compound  symmetry  case  theory  remark  theoretical band gap [eV]  measured
PbTi₂GeO₆  Fm-3m  pressure: 8 GPa  SG4  -  1.66  -
Mg₄Sn₃  Immm  pressure: 1 GPa  optB88-vdW  -  0.00  -
FeIr₂Ge  Fm-3m  -  rSCAN  -  0.00  -
C₁₈H₁₆N₂O₄  P-1  -  HSE06+D3(BJ)  -  3.44  -
NbPd₆Cu  Amm2  ε_biax = +3% in the (010) plane, all other strains zero  HSE06  -  0.00  -
Sr4PBiO  I4mm  -  HSE06  -  1.71  -
CaMgNi4  F-43m  -  MN12-SX  -  0.00  -
Na3ScCl6  R3  -  SCAN  -  4.66  -
Ca₃Se₂S  Pm  -  DD-r²SCANH  -  4.06  -
K₂TaNbO₆  Cm  ε_[001] = +1%, uniaxial  HSE06  -  3.44  unstrained KTa0.5Nb0.5O3 (alloy): band gap 3.6 eV
CdHfO₃  R-3  fixed CaHfO₃ cell  LDA  -  2.99  -
Co₅Ni  Cmmm  ε_[100] = +0.8%, uniaxial  LDA  -  0.00  -
SnS2  Fd-3m  +1.2% shear strain between [001] and [110]  PBEsol  -  1.03  unstrained SnS2 (phase not stated): band gap 2.18 eV (bulk)
Hf4AuZnC2  P-6m2  -  TM  -  0.00  -
LuAu₂  P6/mmm  -  HSE06  -  0.00  -
MgCd₂SnSe₄  Imm2  -  r2SCAN  -  0.00  -
MgPb2I6  C2/m  -  rev-vdW-DF2  -  2.52  -
Mg₂AlSbN₄  Pmn2₁  -  HSE06  -  3.14  -
Ge2S3H2  R-3  -  RS-DDH  -  4.35  -
HgMoO4  P2/c  -  DD-r²SCANH  -  3.11  -
MgO  R3m  on the lattice of ZnO  r2SCAN  -  4.34  unstrained MgO (magnesia, Fm-3m): band gap 7.8 eV
MnPd  P4/mmm  ε_biax = +3% in the (001) plane, all other strains zero  PBEsol+SOC  not the ground state  0.00  -
Ge₂SeTe  Pmn2₁  -  HSEsol  -  0.76  -
Ba₂PbGe₂O₇  I4/mmm  pressure: 10 GPa  HSE06  -  3.00  -
BaScAuTe3  Cmcm  -  r²SCAN+SOC  -  0.37  -
MnAu2Ag6  P-1  +2% uniaxial strain along [100], other dimensions held  HSE06  -  0.00  -
Fe₂NiSn  P4/mmm  fixed Ir₂NiSn cell  HSE06  -  0.00  -
C22H17N  C2  at 1 GPa  TPSSh  -  3.50  -
C₅H₆IN₃O₂  P2₁2₁2₁  pressure: 1 GPa  r²SCAN+D4+SOC  -  1.51  C5H6IN3O2 (P212121) at ambient pressure: optical gap 2.53 eV (UV-Vis transmission cutoff)
Ge₃Sn₂Se₂Te₃  C2/m  -  r2SCAN  -  0.00  -
K₃FeO₄  I4/mmm  -  HSE03  -  0.93  -
InScAl2N4  P3m1  on the lattice of InGaAl2N4  HSE06  -  2.85  -